Computed values

## zinc-blende AlN
HSE results
calculated direct band gap: 5.581 eV
measured: AlN (F-43m): smallest direct gap 5.93 eV (film, spectroscopic ellipsometry)

## ordered AlP0.8As0.2 [I-4m2], -2.4% strain applied along the [100] axis
WC results
calculated direct band gap: 1.351 eV

## Li3AsSe3S [Cm]
evGW@r2SCAN results
calculated direct band gap: 3.720 eV

## anatase HfO2, uniaxial [001] strain of +2%, laterally clamped
HSE results
calculated direct band gap: 6.391 eV
measured: unstrained HfO2 (monoclinic, P21/c): smallest direct gap 5.61 eV (powder, 300 K, diffuse reflectance)

## ordered Cd0.125Zn0.875Te [P3m1]
LDA+U results
calculated direct band gap: 0.869 eV

## YSbSe4 [P-1], under 0.5 GPa
HSE06+D3(BJ) results
calculated direct band gap: 1.422 eV

## CaZnAsH [R-3m], at the lattice parameters of CaZnPH
GGA-PBEsol results
calculated direct band gap: 1.952 eV

## rock-salt CaO [Fm-3m], strained +4.5% in shear between [110] and [001]
DD-RSH-CAM results
calculated direct band gap: 7.323 eV
measured: unstrained CaO (NaCl type, Fm-3m): smallest direct gap 6.88 eV (single crystal, 2 K, direct gap at X point)

## Be3Zn3S5Se [P3m1], under biaxial strain of -2% in the (0001) plane
r2SCAN+D3(BJ) results
calculated direct band gap: 2.644 eV

## In5AlP4As2 [P3m1], under biaxial strain of +2.4% in the (0001) plane
GGA-PBEsol results
calculated direct band gap: 0.365 eV

## ordered MgS0.2Se0.2Te0.6 [R3m], -1.6% strain applied along the [0001] axis
LDA results
calculated direct band gap: 1.460 eV

## ordered CaAl0.5Ga0.5TaO5 [C2]
HISS+SOC results
calculated direct band gap: 6.274 eV

## ZnCd2Al2S6 [P1], at the lattice parameters of ZnCd2Al2Se6
r²SCAN results
calculated direct band gap: 2.217 eV

## CaCu2SiS4 [I-42m]
BLYP results
remark: doubtful: it relaxed to a cell whose proportions differ from the given one's by over 8%
calculated direct band gap: 1.740 eV

## ordered InP0.6Sb0.4 [I-4m2]
HSE results
calculated direct band gap: 0.507 eV

## MgCd2S3 [I-4m2], uniaxial [001] strain of +1.5%, laterally clamped
HSE results
calculated direct band gap: 2.708 eV

## chalcopyrite AgGaSe2 [I-42d], uniaxial [110] strain of +2.4%, laterally clamped
evGW0@r2SCAN results
calculated direct band gap: 1.323 eV
measured: unstrained AgGaSe2 (I-42d): band gap 1.83 eV

## In2O3 [C2/m]
LC-ωPBE results
calculated direct band gap: 7.726 eV
measured: In2O3 (cubic, Ia-3): band gap 2.8 eV (direct)

## OsRuFe2P8 [C2/m], -1% strain applied along the [001] axis
HSE results
calculated direct band gap: 1.429 eV
strain energy: 2.099 meV atom⁻¹
axial stress under uniaxial loading (tensile positive): -5.028 GPa

## CoIr3Sb4Se4 [R3], at the lattice parameters of CoIr3Sb4Te4
DD-r2SCANH results
calculated direct band gap: 1.558 eV

## ZrS3 [P21/m], +2% uniaxial strain along [100], other dimensions held
rVV10 results
calculated direct band gap: 1.231 eV
measured: unstrained ZrS3 (ZrSe3 type, P21/m): smallest direct gap 2.57 eV (single crystal, E perpendicular to b, optical absorption)

## ordered Sc2S2Te0.5Se0.5 [Imm2]
HSE results
calculated direct band gap: 2.570 eV

## CaCdO2 [R-3m]
LDA results
calculated direct band gap: 2.373 eV
measured: Cd0.5Ca0.5O (alloy, Fm-3m): optical gap 2.83 eV

## K2CdSnS4 [C2], -0.8% uniaxial strain along [010]
r²SCAN results
calculated direct band gap: 2.403 eV